First-principles data

* AlScO3 (space group Cm), uniaxial strain ε = -0.8% along [100]: r2SCAN meta-GGA mean atomic volume 10.7 Å³ per atom; vs lab value: unstrained AlScO3 (Pnma): volume 9.30 Å³/atom (283 K, diffraction)
* TaLaO4 (space group P21/c): DFT (PBEsol) (remark: doubtful) m_h* (harmonic average over directions) 2.515 mₑ
* GaB2AsSb2 (space group Imm2): DFT (PBEsol) lowest zone-centre optic mode frequency (negative when imaginary) 86.11 1/cm
* InHf3N4 (space group Pm-3m): DFT (PBE) (remark: without LO-TO splitting) highest optical phonon frequency at Γ 473 1/cm
* Al3AsP2 (space group P3m1): PET-OMat-S (machine-learned potential) formation enthalpy -0.57 eV atom⁻¹
* ScSi2TaO8 (space group I-4m2), uniaxial strain ε = -1% along [001]: HSE06 hybrid DFT calculated min. direct gap 5.481 eV
* PbFCl-type SrFBr, ε = -3% along [110], all other strain components zero: r2SCAN meta-GGA (remark: doubtful) m_h* (harmonic average over directions) 1.193 mₑ
* Ni2PtVSi4 (space group Pm): PET-OMat-S (machine-learned potential) (remark: without LO-TO splitting) highest optical phonon frequency at Γ 414 1/cm
* Al2Co2Ti (space group I4mm): DFT (PBEsol) unit-cell edge length a 2.805 Å, c 15.81 Å, D_calc 5.863 g/cm^3, average nearest-neighbor distance 2.464 Å, minimum first-shell coordination distance d_min of Ti 2.508 Å, longest Ti bond length in the first coordination shell 3.009 Å
* WS2, sheet, +1.5% uniaxial strain along the shortest lattice vector: rSCAN electron work function 5.96 eV
* ZnHgSnTe3 (space group Cm): r2SCAN meta-GGA m_h* (harmonic average over directions) 0.552 mₑ
* AlGaSb2 (space group R3m), biaxially strained by -1% in the (0001) plane: DFT (PBEsol) (remark: without LO-TO splitting) highest optical phonon frequency at Γ 320 1/cm
* BiRuCe2O6 (space group P4/mmm): DFT-LDA (remark: doubtful) electronic DOS in a window of about ±0.2 eV centered on the Fermi energy 1.925 states/eV per atom, spin polarisation near the Fermi level 88.04 %, largest atomic spin magnetic moment 1.088 μ_B
* NbTiHf2N4 (space group Pmmm): rev-vdW-DF2 electronic DOS in a window of about ±0.2 eV centered on the Fermi energy 0.388 states/eV per atom
* CsCl-type AlPd: DFT (PBEsol) elastic modulus C44 90.25 GPa, Poisson's ratio (Voigt–Reuss–Hill average) 0.355, longitudinal wave speed c_L in a polycrystal 5.569 km/s, v_t (polycrystal) 2.643 km/s, Θ_D (elastic) 365.2 K
* B2NP (space group P-6m2), at 4.5 GPa: HSE06@PBE calculated min. direct gap 0.638 eV
* Ba2BiTaO6 (space group R-3), +2% uniaxial strain along [0001], other dimensions held: optB88-vdW effective mass of electrons 0.47 mₑ
* PbKCl3 (space group Pm-3m): DFT (PBE) (remark: without LO-TO splitting) highest optical phonon frequency at Γ 130 1/cm
* ZrSr2GeO6 (space group Fm-3m): r2SCAN meta-GGA formation enthalpy -3.06 eV atom⁻¹
* A15 Ta3Ge (space group Pm-3n): rev-vdW-DF2 electronic DOS in a window of about ±0.2 eV centered on the Fermi energy 1.103 states/eV per atom
* AlGaNAs (space group P3m1), in the GaAlNP lattice: DFT-LDA (remark: doubtful: differences from other cells or methods may come from unequal k-meshes, smearings or other settings; without LO-TO splitting) highest optical phonon frequency at Γ 586 1/cm
* AlB3N3Sb (space group Pmm2): DFT-LDA electronic DOS in a window of about ±0.2 eV centered on the Fermi energy 0.111 states/eV per atom
* Al2NP (space group P3m1), -2.25% (10-10) biaxial strain, out-of-plane dimension fixed: DFT (PBE) strain energy per atom 14.29 meV/atom, mean biaxial stress (tension positive) -6.937 GPa
* HfSeTe (space group P63mc): r2SCAN+D3(BJ) D_calc 7.609 g/cm^3, average nearest-neighbor distance 2.750 Å, unit-cell edge length a 3.768 Å, c 13.67 Å, average of the 6 shortest interatomic distances from the Hf site 2.788 Å